| Formula | Space group | experimental value | Functional | Result |
|---|---|---|---|---|
| hcp elemental silver | - | Ag (fcc, Fm-3m): shear modulus 28 GPa, Young's modulus 82.7 GPa | PBEsol | density of states within about 0.2 eV of the Fermi energy 0.289 states/eV per atom; mean carrier speed at the Fermi energy 12.89 10⁵ m/s; isotropic shear modulus μ (Hill approximation) 35.57 GPa; Young's modulus (Voigt–Reuss–Hill average) 96.90 GPa; c<sub>11</sub> 165.6 GPa; c<sub>12</sub> 101.7 GPa |
| scheelite lutetium orthoniobate | I4<sub>1</sub>/a, No. 88 | LuNbO4 (C2/c): static permittivity 17.4 (ceramic, microwave frequency (GHz)) | r2SCAN | ε<sub>s</sub> 20.4 |
| zinc-blende BP | F-43m | volume 11.77 Å³/atom (diffraction) | GFN1-xTB (tight binding) | volume per atom 12.0 A^3/atom |
| tetragonal MgCu<sub>2</sub>Ga | P4/mmm, No. 123 | - | HSE06 | volume per atom 14.4 A^3/atom |